Sc5Re24 (I-43m): theory against experiment

Volume
- calculated, r2SCAN meta-GGA: 15.7 Å³/atom
- experiment: 15.49 Å³/atom (diffraction)

Band gap
- calculated, r2SCAN meta-GGA: 0.00 eV
- experiment: 0 eV (A12, a metal, no gap)